DFT results

At the PBE level, Ga5P2As2Sb in Cm shows a cell length a of 7.034 angstrom, a unit-cell edge length b of 4.063 angstrom and a lattice parameter c of 16.79 angstrom. According to PBEsol, S_As (6-fold site) in monoclinic Ga6PAs3Sb2 in #8 (doped with 8.33% sulfur) has a cell length a of 5.552 angstrom, a unit-cell edge length b of 5.340 angstrom, a lattice parameter c of 16.44 angstrom, an average distance from the dopant site to its 6 nearest neighbors of 2.689 angstrom and a relative change in volume per atom of 0.271 %. According to PBE, cubic CeCuBi in #216 has a cell length a of 6.759 angstrom, a calculated density of 8.876 g/cm³, an average nearest-neighbor distance of 2.927 angstrom and a closest atom–atom distance of 2.927 angstrom. At the PBEsol level, cubic MgCd3O4 in #215 shows a cell length a of 4.940 angstrom. At the r2SCAN level, W_Ti in NiAs-type titanium monosulfide (1 out of 18) shows a cell length a of 3.261 angstrom, a lattice parameter c of 6.413 angstrom, an average distance from the dopant site to its 6 nearest neighbors of 2.484 angstrom and a relative change in volume per atom of -0.395 %. According to PBE+D3(BJ), Ta substituting for Nb (site 1 of 2) in Nb2WMoS8 in P3m1 (25% Ta) has a cell length a of 3.224 angstrom, a lattice parameter c of 23.95 angstrom, an average distance from the dopant site to its 6 nearest neighbors of 2.451 angstrom and a relative change in volume per atom of 0.057 %. According to PBE+D3(BJ), Cl_S in hexagonal MoSSe in #187 (1 out of 8) has a cell length a of 3.220 angstrom, a lattice parameter c of 12.40 angstrom, an average distance from the dopant site to its 3 nearest neighbors of 2.529 angstrom and a relative change in volume per atom of 0.655 %. At the r2SCAN level, Cl_Se in orthorhombic Cd3Se2Te in #36 (1 out of 12) shows a cell length a of 13.41 angstrom, a unit-cell edge length b of 7.722 angstrom, a lattice parameter c of 7.244 angstrom, an average distance from the dopant site to its 4 nearest neighbors of 2.834 angstrom and a relative change in volume per atom of 1.247 %. According to PBEsol, HfNi2Si2 in I4/mmm has a cell length a of 3.711 angstrom, a lattice parameter c of 9.611 angstrom, a calculated density of 8.833 g/cm³, an average nearest-neighbor distance of 2.365 angstrom and a closest atom–atom distance of 2.241 angstrom. At the PBE+D3(BJ) level, Sb_Te (site 2 of 3) in trigonal Mo4Se5Te3 in #156 (1 out of 9) shows a cell length a of 3.342 angstrom, a lattice parameter c of 26.29 angstrom, an average distance from the dopant site to its 3 nearest neighbors of 2.782 angstrom and a relative change in volume per atom of -0.506 %. Measurements on InSe (P63/mmc) find a = 4, c = 16.62 Å (β, exfoliated flakes, X-ray diffraction) and a density of 5.55 g/cm³ (hexagonal). According to PBE+D3(BJ), beta-InSe in P63/mmc has a cell length a of 4.033 angstrom, a lattice parameter c of 16.78 angstrom, a calculated density of 5.448 g/cm³, an average nearest-neighbor distance of 2.661 angstrom and an average layer spacing d_avg of 8.388 angstrom. According to LDA, monoclinic Pb2Ge2Se3Te3 in #8 has a cell length a of 18.80 angstrom, a unit-cell edge length b of 4.056 angstrom, a lattice parameter c of 7.094 angstrom, a calculated density of 7.444 g/cm³, an average nearest-neighbor distance of 2.747 angstrom and a conventional unit-cell parameter β of 103.4 degrees. At the r2SCAN level, Al_Zn (site 1 of 2) in hexagonal CdZn2Te3 in #186 (1 out of 12) shows a cell length a of 4.445 angstrom, a lattice parameter c of 21.80 angstrom, an average distance from the dopant site to its 4 nearest neighbors of 2.709 angstrom and a relative change in volume per atom of 1.144 %. At the PBEsol level, a sheet of InTe shows a cell length a of 4.281 angstrom and a vertical distance between the top and bottom atoms of 5.547 angstrom. Measurements on HfIr3 (Pm-3m) find a = 3.935 Å (L1_2). At the r2SCAN level, HfIr3 in Pm-3m shows a cell length a of 3.942 angstrom. At the PBE level, Hf substituting for Ta in CrTaO4 in Cmmm (under -3% of biaxial strain in the (001) plane ({001} on the underlying tetragonal axes), 1 in 4) shows a cell length a of 6.324 angstrom, a unit-cell edge length b of 6.441 angstrom, a lattice parameter c of 3.140 angstrom, an average distance from the dopant site to its 6 nearest neighbors of 2.057 angstrom and a relative change in volume per atom of 0.182 %. According to r2SCAN, Sn_Sb in hexagonal sodium antimonide in #194 (1 out of 6) has a cell length a of 5.333 angstrom, a lattice parameter c of 9.567 angstrom, an average distance from the dopant site to its 11 nearest neighbors of 3.313 angstrom and a relative change in volume per atom of 0.850 %. At the PBEsol level, tetragonal LaB12Pb in #123 shows a cell length a of 4.160 angstrom and a lattice parameter c of 8.341 angstrom. When BaPbO3 (perovskite type) is measured, the density is 8.352 g/cm³ (X-ray cell volume). At the PBEsol level, tetragonal perovskite barium metaplumbate shows a cell length a of 5.993 angstrom, a lattice parameter c of 8.714 angstrom, a calculated density of 8.329 g/cm³, an average nearest-neighbor distance of 2.284 angstrom and a closest atom–atom distance of 2.165 angstrom. Experimentally, MnNiGe (P63/mmc) has a = 4.06 Å (NiAs type). According to PBE, hexagonal MnNiGe in #194 has a cell length a of 4.079 angstrom, a lattice parameter c of 5.262 angstrom, a calculated density of 8.158 g/cm³, an average nearest-neighbor distance of 2.447 angstrom and a closest atom–atom distance of 2.355 angstrom. When SnF2 (C2/c) is measured, the density is 4.85 g/cm³ (293 K). According to PBEsol, gamma-SnF2 in P41212 has a cell length a of 5.050 angstrom, a lattice parameter c of 8.246 angstrom, a calculated density of 4.950 g/cm³, an average nearest-neighbor distance of 2.107 angstrom and a closest atom–atom distance of 2.107 angstrom. According to PBEsol, a (110) film of BP (about 10 Å thick) has a cell length a of 3.196 angstrom, a unit-cell edge length b of 4.521 angstrom, an average nearest-neighbor distance of 1.924 angstrom and a vertical distance between the top and bottom atoms of 8.263 angstrom. According to PBEsol, trigonal MgZnO2 in #156 has a cell length a of 3.265 angstrom, a lattice parameter c of 5.125 angstrom, a calculated density of 4.270 g/cm³, an average nearest-neighbor distance of 1.971 angstrom and a mean separation ⟨d⟩ between magnesium and its 4 closest neighbors of 1.971 angstrom. According to r2SCAN, Bi_Si (next to 1 Mo, 2 Nb, 9 Si and 2 Ti) in orthorhombic TiNb2MoSi8 in #21 (doped with 12.5% bismuth) has a cell length a of 8.754 angstrom, a unit-cell edge length b of 8.749 angstrom, a lattice parameter c of 4.847 angstrom, an average distance from the dopant site to its 14 nearest neighbors of 3.010 angstrom and a relative change in volume per atom of 9.214 %. At the PBEsol level, Ga_Sn (next to 3 Si and 1 Sn) in trigonal Sn3Ge4Si5 in #156 (doped with 16.7% gallium) shows a cell length a of 4.034 angstrom, a lattice parameter c of 20.29 angstrom, an average distance from the dopant site to its 4 nearest neighbors of 2.498 angstrom and a relative change in volume per atom of -1.781 %. In the lab, CuAsS (Pnma) shows a = 11.356, b = 3.754, c = 5.453 Å (diffraction, on the paper's own axes). In the lab, CuAsS (lautite, Pna21) shows a density of 4.878 g/cm³ (from X-ray cell). According to r2SCAN, lautite (CuAsS) in #62 has a cell length a of 11.34 angstrom, a unit-cell edge length b of 3.771 angstrom, a lattice parameter c of 5.407 angstrom, a calculated density of 4.898 g/cm³, an average nearest-neighbor distance of 2.271 angstrom and a closest atom–atom distance of 2.269 angstrom. According to PBEsol, trigonal Pd6GeSi2 in #157 has a cell length a of 6.524 angstrom and a lattice parameter c of 3.471 angstrom. At the PBE level, Br_S in a sheet of tin disulfide (1 out of 24) shows a cell length a of 3.716 angstrom, a vertical distance between the top and bottom atoms of 3.317 angstrom, an average distance from the dopant site to its 3 nearest neighbors of 2.932 angstrom and a relative change in area per atom of 0.906 %. According to PBE, trigonal SnGe2SeTe2 in #156 has a cell length a of 4.231 angstrom and a lattice parameter c of 10.91 angstrom. According to PBEsol, F_N in tetragonal titanium nitride in #139 (biaxial ε_∥ = +0.75% on (001), doping level 1/16) has a cell length a of 2.997 angstrom, a lattice parameter c of 4.219 angstrom, an average distance from the dopant site to its 6 nearest neighbors of 2.301 angstrom and a relative change in volume per atom of 0.674 %. Experiment gives TaCo2 (Fd-3m) a = 6.72 Å (β, C15 Cu2Mg type, high-temperature phase). According to PBE, cubic Laves phase TaCo2 has a cell length a of 6.720 angstrom. At the PBE level, Zn_Cd in rhombohedral Li4PdCdIn2 in #160 (1 out of 4) shows a cell length a of 4.627 angstrom, a lattice parameter c of 22.79 angstrom, an average distance from the dopant site to its 14 nearest neighbors of 3.022 angstrom and a relative change in volume per atom of -1.566 %.